Computed values

We ran PBEsol on SnZnPSb (Cc) and found that its volume per atom is 26.2 Å3/atom.
In experiments on ScN (Fm-3m), the volume is 11.46 Å³/atom (diffraction). When zinc-blende scandium mononitride is calculated with HSE06, the volume per atom is 14.5 Å3/atom.
When CsKH2Br4 (I422) is calculated with r²SCAN, the volume per atom is 31.9 Å3/atom.
When HgCd$_5$S$_3$Te$_2$Se (Cm) is calculated with r²SCAN, the volume per atom is 29.1 Å3/atom.
We ran PBEsol on Nb3GeC (Cmcm) and found that its volume per atom is 14.4 Å3/atom.
When GaCuAgTi (F$\bar{4}$3m) is calculated with PBEsol, the volume per atom is 14.6 Å3/atom.
When CaZrP (P4/nmm) is calculated with PET-OMat-S (machine-learned potential), the volume per atom is 22.2 Å3/atom.
We ran PET-MAD-S 1.6 (machine-learned potential) on La8Sb2SeS5 (Fmmm) and found that its volume per atom is 28.1 Å3/atom.
When W$_2$TaHfSi$_2$ (Fmm2) is calculated with PET-OMAD-S (machine-learned potential), the volume per atom is 15.4 Å3/atom.
When Mg2SiGeP2As2 (C2) is calculated with PBEsol, the volume per atom is 22.6 Å3/atom.
We ran r²SCAN on TiTaWAl (F-43m) and found that its volume per atom is 16.4 Å3/atom.
When Sr2Na4SeS3 (Cm) is calculated with BEEF-vdW, the volume per atom is 26.1 Å3/atom.
We ran PBEsol on Ba2Mg2ScBi4 (C2/m) and found that its volume per atom is 31.6 Å3/atom.
Experimentally, NiSi (Pnma) has a volume of 12.09 Å³/atom (diffraction). We ran PET-OMat-S (machine-learned potential) on NiSi (Pmmn) and found that its volume per atom is 11.6 Å3/atom.
We ran r²SCAN on Co$_2$Rh$_2$Mo$_3$Ta (Fmm2) and found that its volume per atom is 13.9 Å3/atom.
We ran PET-OMat-S (machine-learned potential) on Pd2Se3 (R-3c) and found that its volume per atom is 20.7 Å3/atom.
In experiments on RbO2 (I4/mmm), the volume is 21.23 Å³/atom (diffraction). When RbO2 (C2/c) is calculated with r2SCAN+D3(BJ), the volume per atom is 18.5 Å3/atom.
We ran PBEsol on ScMn2C2 (Fddd) and found that its volume per atom is 10.4 Å3/atom.
We ran AM05 on NaLiB2C2 (Pmm2) and found that its volume per atom is 8.7 Å3/atom.
We ran HSE06 on ordered Sc$_2$PSe$_{0.5}$S$_{0.5}$ (C2/c) and found that its volume per atom is 18.8 Å3/atom.
When Ti$_3$C$_2$N (Immm) is calculated with PBEsol, the volume per atom is 9.7 Å3/atom.
Experiment gives MnTiO3 (R-3) a volume of 10.89 Å³/atom (diffraction). We ran r²SCAN on perovskite manganese(II) titanate (remark: not the ground state) and found that its volume per atom is 10.3 Å3/atom.
When CoCu5 (Pm) is calculated with PBEsol, the volume per atom is 11.2 Å3/atom.
When V5MoFe4 (P4/mmm) is calculated with PBEsol, the volume per atom is 12.0 Å3/atom.
We ran PBEsol on Y2Cu2In (C2/m) and found that its volume per atom is 20.6 Å3/atom.
We ran r²SCAN on tristrontium diphosphide (P$\bar{3}$m1) (remark: doubtful: it relaxed to a cell whose proportions differ from the given one's by over 8%) and found that its volume per atom is 31.6 Å3/atom.
We ran r²SCAN on Ba4Zn4P2BiSbO2 (P1) and found that its volume per atom is 24.2 Å3/atom.
We ran HSE06 on Rb$_2$TeCl$_4$I$_2$ (I4/m) and found that its volume per atom is 38.3 Å3/atom.
When ordered Ba$_{0.75}$Ca$_{0.25}$MgBi$_2$ (I4mm) is calculated with PBEsol, the volume per atom is 32.3 Å3/atom.
We ran PBEsol on Ni$_6$FeHf$_2$ (C2/m) and found that its volume per atom is 12.4 Å3/atom.
When As2SO (P-1) is calculated with HSE06+D3(BJ), the volume per atom is 19.6 Å3/atom.
When ordered Zn$_{0.25}$Cd$_{0.75}$SnAs$_{1.5}$Sb$_{0.5}$ (P1) is calculated with PBEsol, the volume per atom is 28.7 Å3/atom.